First-principles data

At the RPA@r²SCAN level, Fe3TiSi2 in P-3m1 shows a formation energy of -0.51 eV/atom. According to HSE06, HfCo3 in Pm-3m (at the lattice parameters of HfIr3) (remark: doubtful; without LO-TO splitting) has a highest zone-center phonon frequency of 206 cm-1. At the HISS level, Nb3Ru in P4/mmm shows a density of states within about 0.2 eV of the Fermi level of 0.389 states/eV per atom and a mean Fermi velocity of 7.000 10⁵ m/s. According to r²SCAN-L, Ti3Nb in Cmcm has a density of states within about 0.2 eV of the Fermi level of 1.203 states/eV per atom. At the MACE-MPA-0 (machine-learned potential) level, BaRh2O6 in P-31m shows a bulk modulus of 81 GPa. According to r²SCAN, Li2AuCuTe2 in P-6m2 has a volume of 22.4 Å³/atom. At the MACE-MPA-0 (machine-learned potential) level, Na2KPO4 in I-42m (remark: without LO-TO splitting) shows a highest zone-center phonon frequency of 940 cm-1. When CrSi2 (P6222) is measured, the highest zone-centre phonon is 456 cm⁻¹ (the highest Raman-active mode, at 295 K, by Raman spectroscopy, on a single crystal). At the PET-MAD-S 1.6 (machine-learned potential) level, C40 CrSi2 in P6222 (-3% biaxial strain in the (0001) plane, other dimensions held) (remark: without LO-TO splitting) shows a highest zone-center phonon frequency of 508 cm-1. At the LAK level, W2Mo4RuAg in Pmmm shows a calculated band gap of 0.00 eV. According to PBEsol, AuPt in P-6m2 has a density of states within about 0.2 eV of the Fermi level of 1.274 states/eV per atom and a mean Fermi velocity of 3.071 10⁵ m/s. At the r²SCAN level, Mg2Cd4TeSSe4 in C2/m ((001) plane strained biaxially by -1.5%) shows a volume of 22.3 Å³/atom. According to PBEsol+DMFT, HfTi2In in Pmmm has a largest lasting moment of a d shell in the paramagnet of 0.231 μB, a largest instantaneous moment of a d shell of 1.660 μB and a mass enhancement of the quasiparticles of 1.170. According to HSE06+D3, C3BrN in P21/m has a lowest optical phonon at the zone centre (negative if imaginary) of -50.72 cm⁻¹. At the LDA level, MgCu2SiS2Se2 in Fmm2 shows a mean electron effective mass of 0.19 m_e. According to rSCAN, SrGeTe2 in R-3m (remark: doubtful: it includes the strain energy of another functional's geometry) has a formation energy of -0.90 eV/atom. At the PBEsol level, Tl2PtIBr5 in I4mm (remark: doubtful) shows a mean electron effective mass of 0.35 m_e. According to r²SCAN, AgSn4 in Ccce has a density of 7.513 g/cm³, a mean distance to the nearest neighbour of 2.910 Å, a lattice constant a of 6.468 Å, a lattice constant b of 12.29 Å, a lattice constant c of 6.484 Å and a mean distance from Ag to its 8 nearest neighbours of 2.910 Å. According to LDA, Nb3W5 in I-4m2 has a density of states within about 0.2 eV of the Fermi level of 0.469 states/eV per atom. At the LDA level, Ta3NbCo4Ge4 in P-43m shows a static dielectric constant of 29.8. According to MVS, Cu2GaScS4 in I-42m (on the lattice of Cu2GaAlS4) has a calculated band gap of 1.60 eV. At the PBEsol level, YZnSbO in P4/nmm shows a shear modulus (Hill average) of 28.53 GPa, a Young's modulus (Hill average) of 75.96 GPa, an elastic constant C11 of 170.7 GPa, an elastic constant C12 of 33.99 GPa and an elastic constant C13 of 43.16 GPa. At the PBEsol level, CsLiMnTe2 in I-4m2 (remark: not the ground state) shows a bulk modulus of 21 GPa. At the PBEsol level, Pb3HgSTe3 in Pm shows a volume of 36.5 Å³/atom. According to r²SCAN, BeZn2Te3 in Imm2 has a static dielectric constant of 9.8. At the r²SCAN level, Rb2TeBr4I2 in C2/m (at the lattice parameters of K2TeBr4I2) (remark: without LO-TO splitting) shows a highest zone-center phonon frequency of 187 cm-1. In experiments on unstrained BeO (P63mc), the band gap is 10.4 eV. At the HSE06 level, β-BeO ((110) plane strained biaxially by +2%) shows a calculated band gap of 8.67 eV. According to LDA, VPd2Cu in P4/mmm has an elastic constant C13 of 179.6 GPa, an elastic constant C33 of 285.7 GPa, an elastic constant C44 of 118.6 GPa, a Poisson's ratio (Hill average) of 0.324, a longitudinal speed of sound in a polycrystal of 5.648 km/s and a transverse speed of sound in a polycrystal of 2.881 km/s. At the MACE-MPA-0 (machine-learned potential) level, YW2B6 in P6/mmm (remark: without LO-TO splitting) shows a highest zone-center phonon frequency of 897 cm-1. At the GAM level, LiIn2AsS2 in I-4m2 shows a volume of 26.0 Å³/atom. According to LDA, InGaB2As4 in Amm2 (remark: without LO-TO splitting) has a highest zone-center phonon frequency of 608 cm-1. According to PBEsol, VH in Cccm has a bulk modulus of 198 GPa. According to HSE06, Ti3AlN2 in P63/mmc (remark: doubtful: it includes the strain energy of another functional's geometry) has a formation energy of -1.46 eV/atom.